DFT results

ordered WSe1.5Te0.5, ultrathin sheet, in-plane uniaxial ε = +3%, ⊥ shortest lattice translation; PBE+SOC (remark: doubtful); electron affinity (EA) 3.87 eV
MnTe in P6_3/mmc, No. 194; MACE-MPA-0 (machine-learned potential); cell volume per atom 23.9 A^3/atom [observed: MnTe (Fm-3m): volume = 26.73 Å³/atom (diffraction)]
In2Cu in P-3m1, No. 164, under 1 GPa pressure; PBE+D3(BJ); DOS within ~0.2 eV of EF 0.329 states/eV per atom; average band velocity magnitude at EF 11.12 10⁵ m/s
ordered Ba0.5Sr0.5HfO3 in P4/mmm, No. 123; RPBE (remark: doubtful: it includes the strain energy of another functional's geometry); E_f -3.17 eV per atom